Formula; Symmetry; Functional; Volume [Å³ per atom]; lab value
orthorhombic Rb4Ge(P2Se6)2; Pca2_1; GGA-PBE; 33.5; volume 30.18 Å³/atom (293 K, diffraction)
KBH4; P42/nmc; HSE06+D3; 11.4; volume 12.01 Å³/atom (diffraction)